How well do first-principles methods describe C6H18N4O7S2 (P-1)?

Volume
- measured: 8.77 Å³/atom (diffraction)
- calculated, r2SCAN+rVV10: 8.5 Å³/atom